DFT results

Crystal & Symmetry & Case & Method & Remark & Result & expt. \\
\hline
orthorhombic NbW2IrO8 & Cmmm, #65 & - & DFT (PBE) & - & lattice constant a 6.924 Å; length of lattice vector b 6.973 Å; lattice parameter c 5.719 Å; ρ 9.390 g cm⁻³; ⟨dNN⟩ 1.988 Å; minimum first-shell distance around Nb 2.044 Å & - \\
tetragonal ZnSnO2 & P4mm, #99 & - & PBE+D3(BJ) & - & lattice constant a 3.872 Å; lattice parameter c 4.452 Å; ρ 5.374 g cm⁻³; ⟨dNN⟩ 2.069 Å; minimum first-shell distance around O 2.017 Å; largest O–ligand distance in the first coordination shell 2.228 Å & - \\
monoclinic ZrTi3Si3Ge & Pm, #6 & biaxially strained by +0.8% in the (001) plane & DFT (PBEsol) & - & lattice constant a 5.122 Å; length of lattice vector b 3.715 Å; lattice parameter c 6.590 Å; ρ 5.187 g cm⁻³; ⟨dNN⟩ 2.532 Å; minimum first-shell distance around Zr 2.632 Å & - \\
Ru6Ge2Si & P-6 & - & DFT (PBEsol) & - & lattice constant a 6.137 Å; lattice parameter c 3.818 Å; ρ 10.40 g cm⁻³; ⟨dNN⟩ 2.404 Å; minimum first-shell distance around Ru 2.316 Å; largest Ru–ligand distance in the first coordination shell 2.986 Å & - \\
orthorhombic GeSnO2 & Pma2, #28 & - & rev-vdW-DF2 & - & lattice constant a 4.464 Å; length of lattice vector b 5.303 Å; lattice parameter c 5.645 Å; ρ 5.550 g cm⁻³; ⟨dNN⟩ 1.994 Å & - \\
WC-type NbN & P-6m2 & +0.75% biaxial strain in the (0001) plane & DFT (PBEsol) & - & lattice constant a 2.956 Å; lattice parameter c 2.848 Å; ρ 8.241 g cm⁻³; ⟨dNN⟩ 2.222 Å; minimum first-shell distance around Nb 2.222 Å; largest Nb–ligand distance in the first coordination shell 2.222 Å & unstrained NbN (WC type, P-6m2): a = 2.95 Å (Nb-rich limit of homogeneity range); unstrained NbN (fcc, Fm-3m): density 8.47 g/cm³ \\
CsGaS2-mC16 & C2/c, #15 & -0.5% uniaxial deformation along [010] & DFT (PBE) & - & lattice constant a 7.752 Å; length of lattice vector b 12.33 Å; lattice parameter c 6.009 Å; ρ 3.349 g cm⁻³; ⟨dNN⟩ 2.671 Å; minimum first-shell distance around S 2.325 Å & CsGaS2 (C2/c): a = 10.622, b = 10.616, c = 16.17 Å (powder, X-ray diffraction, on the paper's own axes) \\
cubic Ti5SiN8 & F-43m, #216 & - & DFT (r2SCAN) & - & lattice constant a 8.354 Å; ρ 4.324 g cm⁻³; ⟨dNN⟩ 1.907 Å; minimum first-shell distance around Ti 1.924 Å; largest Ti–ligand distance in the first coordination shell 2.096 Å & - \\
La2AgZnSb4 & P-4m2 & -1% biaxial strain in the (001) plane & DFT (r2SCAN) & - & lattice constant a 4.394 Å; lattice parameter c 10.95 Å; ρ 7.370 g cm⁻³; ⟨dNN⟩ 3.022 Å; minimum first-shell distance around La 3.322 Å; largest La–ligand distance in the first coordination shell 3.686 Å & - \\
orthorhombic Fe3C & Pnma, #62 & biaxially strained by -1.5% in the (100) plane & DFT (PBEsol) & - & lattice constant a 5.013 Å; length of lattice vector b 6.561 Å; lattice parameter c 4.326 Å; ρ 8.382 g cm⁻³; ⟨dNN⟩ 1.944 Å; minimum first-shell distance around Fe 1.933 Å & Fe3C (cementite, ferromagnetic, Pnma): a = 5.088, b = 6.751, c = 4.52 Å (powder, 300 K, Pnma setting, energy-dispersive synchrotron XRD, on the paper's own axes); unstrained Fe3C (Pnma): density 7694 kg/m³ (298 K) \\
tetragonal HgAl2Te4 & I-4, #82 & external pressure of 2 GPa & DFT (PBEsol) & - & lattice constant a 5.995 Å; lattice parameter c 11.63 Å; ρ 6.080 g cm⁻³; ⟨dNN⟩ 2.635 Å; minimum first-shell distance around Te 2.607 Å; largest Te–ligand distance in the first coordination shell 2.786 Å & HgAl2Te4 (defect chalcopyrite, I-4) at ambient pressure: a = 6.004, c = 12.11 Å (298 K, structure assignment marked uncertain), density 5.81 g/cm³ (structure assignment marked uncertain) \\
rhombohedral La2AlGaO6 & R-3, #148 & external pressure of 5 GPa & DFT (PBE) & - & lattice constant a 5.455 Å; lattice parameter c 13.20 Å; ρ 6.888 g cm⁻³; ⟨dNN⟩ 2.018 Å; minimum first-shell distance around Ga 1.983 Å; largest Ga–ligand distance in the first coordination shell 1.983 Å & - \\
rhombohedral Mn2Fe2Pt11Ge5 & R-3m, #166 & - & DFT (PBE) & - & lattice constant a 4.388 Å; lattice parameter c 55.28 Å & - \\
CrTe2 & - & two-dimensional structure & DFT (PBEsol) & not the ground state & lattice constant a 3.613 Å; ⟨dNN⟩ 2.658 Å; thickness t measured between outermost atomic centres 3.295 Å; minimum first-shell distance around Te 2.658 Å; largest Te–ligand distance in the first coordination shell 2.658 Å & - \\
Ga2AlAsSb2 & P3m1 & - & DFT (PBEsol) & - & lattice constant a 4.238 Å; lattice parameter c 10.36 Å; ρ 4.997 g cm⁻³; ⟨dNN⟩ 2.556 Å & - \\
rhombohedral CoCu & R-3m, #166 & - & DFT (PBEsol) & - & lattice constant a 2.461 Å; lattice parameter c 12.44 Å; ρ 9.353 g cm⁻³; ⟨dNN⟩ 2.461 Å & - \\
tetragonal SrTiO3 & - & biaxially strained by -0.75% in the (001) plane & DFT (PBEsol) & - & lattice constant a 5.455 Å; lattice parameter c 7.858 Å; ρ 5.213 g cm⁻³; ⟨dNN⟩ 2.079 Å; minimum first-shell distance around O 1.940 Å; largest O–ligand distance in the first coordination shell 1.964 Å & unstrained SrTiO3 (I4/mcm): a = 5.507, c = 7.796 Å (50 K); unstrained SrTiO3 (Pm-3m): density 5.13 g/cm³ (specific gravity) \\
BaSrHf2O6 & P4/mmm & -2% biaxial strain in the (001) plane & DFT (PBE) & - & lattice constant a 4.082 Å; lattice parameter c 8.415 Å; ρ 8.027 g cm⁻³; ⟨dNN⟩ 2.223 Å; minimum first-shell distance around Ba 2.887 Å; largest Ba–ligand distance in the first coordination shell 2.970 Å & - \\
rhombohedral BiRu2AsO6 & R3, #146 & biaxially strained by +0.5% in the (0001) plane & DFT (PBEsol) & - & lattice constant a 5.654 Å; lattice parameter c 12.57 Å; ρ 8.335 g cm⁻³; ⟨dNN⟩ 2.037 Å; minimum first-shell distance around As 2.000 Å; largest As–ligand distance in the first coordination shell 2.000 Å & - \\
monoclinic Cd3ZnSSe3 & Pm, #6 & biaxially strained by +2.4% in the (001) plane & DFT (PBE) & - & lattice constant a 7.137 Å; length of lattice vector b 4.352 Å; lattice parameter c 7.188 Å; ρ 4.996 g cm⁻³; ⟨dNN⟩ 2.552 Å; minimum first-shell distance around Zn 2.377 Å & - \\
triclinic KHg & P-1, #2 & biaxially strained by +3% in the (001) plane & DFT (PBEsol) & - & lattice constant a 6.752 Å; length of lattice vector b 6.890 Å; lattice parameter c 6.895 Å; ρ 5.357 g cm⁻³; ⟨dNN⟩ 3.262 Å; minimum first-shell distance around K 3.517 Å & KHg (P-1): a = 6.59, b = 6.76, c = 7.06 Å (X-ray diffraction, on the paper's own axes); unstrained KHg (KHg type, triclinic, P-1): density 5.47 g/cm³ \\
CuZr & Cmcm & - & DFT (PBEsol) & - & lattice constant a 3.186 Å; length of lattice vector b 10.39 Å; lattice parameter c 4.086 Å; ρ 7.597 g cm⁻³; ⟨dNN⟩ 2.619 Å; minimum first-shell distance around Zr 2.726 Å & CuZr (amorphous): density 7.3 g/cm³ (metallic glass) \\
tetragonal LiGaO2 & P4/mmm, #123 & +0.8% uniaxial deformation along [001] & DFT-LDA & - & lattice constant a 2.905 Å; lattice parameter c 3.800 Å; ρ 5.626 g cm⁻³; ⟨dNN⟩ 1.900 Å; minimum first-shell distance around Li 1.900 Å; largest Li–ligand distance in the first coordination shell 2.054 Å & unstrained LiGaO2 (orthorhombic, class 2mm, Pna21): density 4.19 g/cm³ \\
trigonal Mo3CrS4Se4 & P3m1, #156 & +1.6% uniaxial deformation along [11-20] & rVV10 & - & lattice constant a 3.262 Å; lattice parameter c 25.32 Å; ρ 5.525 g cm⁻³; ⟨dNN⟩ 2.461 Å; minimum first-shell distance around Mo 2.432 Å; largest Mo–ligand distance in the first coordination shell 2.566 Å & - \\
Cr2GaC MAX phase & P63/mmc & -3% uniaxial strain along [1-100] & DFT (PBEsol) & - & lattice constant a 2.778 Å; lattice parameter c 12.51 Å; ρ 7.253 g cm⁻³; ⟨dNN⟩ 2.094 Å; minimum first-shell distance around C 1.924 Å; largest C–ligand distance in the first coordination shell 1.950 Å & unstrained Cr2GaC (MAX phase, P63/mmc): a = 2.88, c = 12.61 Å; unstrained Cr2GaC (P63/mmc): density 6.81 g/cm³ (theoretical density from lattice parameters) \\
orthorhombic Pb3CdSeTe3 & Pmmm, #47 & - & DFT (PBEsol) & - & lattice constant a 4.413 Å; length of lattice vector b 6.305 Å; lattice parameter c 8.784 Å; ρ 8.124 g cm⁻³; ⟨dNN⟩ 3.058 Å; minimum first-shell distance around Pb 3.048 Å & - \\
scheelite SrWO4 & - & +3.6% uniaxial deformation along [001] & DFT (PBEsol) & - & lattice constant a 5.375 Å; lattice parameter c 12.27 Å; ρ 6.287 g cm⁻³; ⟨dNN⟩ 1.929 Å; minimum first-shell distance around W 1.798 Å; largest W–ligand distance in the first coordination shell 1.798 Å & unstrained SrWO4 (scheelite, I41/a): density 6.354 g/cm³; unstrained SrWO4 (tetragonal, I41/a): a = 5.411, c = 11.924 Å \\
rhombohedral ZrTaCSi & R3m, #160 & external pressure of 8 GPa & DFT (PBE) & - & lattice constant a 3.179 Å; lattice parameter c 19.87 Å; ρ 8.946 g cm⁻³; ⟨dNN⟩ 2.329 Å; minimum first-shell distance around Zr 2.268 Å; largest Zr–ligand distance in the first coordination shell 2.268 Å & - \\
trigonal Na2PdC2 & P-3m1, #164 & biaxially strained by +2.4% in the (0001) plane & DFT (PBEsol) & - & lattice constant a 4.566 Å; lattice parameter c 5.201 Å; ρ 3.120 g cm⁻³; ⟨dNN⟩ 1.976 Å; minimum first-shell distance around C 1.270 Å; largest C–ligand distance in the first coordination shell 1.270 Å & unstrained Na2PdC2 (P-3m1): a = 4.464 Å (powder diffraction) \\
rhombohedral Ti2O3 & R-3c, #167 & - & DFT-LDA & - & lattice constant a 4.992 Å; lattice parameter c 13.76 Å; ρ 4.822 g cm⁻³; ⟨dNN⟩ 1.979 Å & a = 5.16, c = 13.57 Å, density 4486 kg/m³, or 4.486 g/cm³ (corundum type) \\
tetragonal K2ZrWO6 & P4/mmm, #123 & external pressure of 6 GPa & DFT (r2SCAN) & - & lattice constant a 3.994 Å; lattice parameter c 8.076 Å; ρ 5.789 g cm⁻³; ⟨dNN⟩ 2.112 Å; minimum first-shell distance around K 2.789 Å; largest K–ligand distance in the first coordination shell 2.892 Å & - \\
orthorhombic GaAl2Sb2As & Imm2, #44 & biaxially strained by +1.5% in the (001) plane & DFT (r2SCAN) & - & lattice constant a 4.319 Å; length of lattice vector b 12.93 Å; lattice parameter c 5.912 Å; ρ 4.447 g cm⁻³; ⟨dNN⟩ 2.549 Å; minimum first-shell distance around Ga 2.545 Å & - \\